* Ni2GeSi (Pmc21), (010) surface, 5.7 Å film: r²SCAN+rVV10 (remark: doubtful: it includes the strain energy of another functional's geometry) surface energy σ 2.3 J m⁻²
* ordered WS₁.₂₅Se₀.₇₅ (P3m1), substitutional vanadium impurity at the tungsten site (site 4 of 4), 1 in 12: PBE+D3(BJ) computed widest band gap in the vicinity of the Fermi level 0.235 eV, computed energy gap between occupied and unoccupied states 0.000 eV
* Ru₂Al₃, (001)-cut slab, about 14 Å thick: rSCAN (remark: doubtful) electronic DOS in a window of about ±0.2 eV centered on the Fermi energy 0.186 states/eV per atom
* WMoS4 (P-6m2), neutral S interstitial, under -3% of biaxial strain in the (0001) plane, 24-atom cell, from the pure elements: DFT-PBE (remark: doubtful: it includes the strain energy of another functional's geometry) formation energy E_f 4.2 eV
* FeB-type YNi (Pnma): DFT-PBEsol (remark: doubtful: it includes the strain energy of another functional's geometry) formation enthalpy -0.4 eV per atom
* Sr2ZrTiO6 (I4/m), (100) surface, 11.2 Å film: DFT-PBE (remark: doubtful: it includes the strain energy of another functional's geometry) surface energy σ 1.0 J m⁻²
* Hg₂Mg₅ZnS₄Te₄ (P1): HSEsol computed bandgap 1.2 eV
* PbSb₂Te₄, isolated sheet: DFT-PBEsol valence band maximum below the vacuum level 5.1 eV
* MoW₂S₆ (Cm), isolated sheet, 1 layer: PBE+D3(BJ) electron affinity 4.0 eV
* 2H-tungsten disulfide (P6₃/mmc), isolated sheet, 2 layers: DFT (LDA) valence band maximum below the vacuum level 5.6 eV [expt.: WS2 (R3m): ionisation energy 5.74 eV (film, 1 layer)]
* Zn₂C(0 0 1) surface (P4₂/mnm), 6.6 Å film: DFT (r2SCAN) electronic DOS in a window of about ±0.2 eV centered on the Fermi energy 0.196 states/eV per atom
* Ta₂BP, (112̄0)-cut slab, about 8 Å thick (on the ordered crystal's own axes): revPBE work function φ 4.3 eV
* silicon (P1̄), neutral point defect V(Si) (site 3 of 4), 32-atom cell, from the pure elements: spline MEAM (force field) formation energy E_f 2.6 eV
* ordered Na₀.₅Li₀.₅Cl(112̄0) surface (R3̄m), 7.5 Å film: DFT-PBEsol valence band maximum below the vacuum level 6.5 eV
* Si₂GeO₆ (C2), neutral point defect Hᵢ, 36-atom cell: DFT-PBEsol computed widest band gap in the vicinity of the Fermi level 2.655 eV, computed energy gap between occupied and unoccupied states 0.540 eV
* ordered In₀.₅Ga₀.₅ (Pm3̄m): PET-OMat-S (machine-learned potential) formation enthalpy 0.0 eV per atom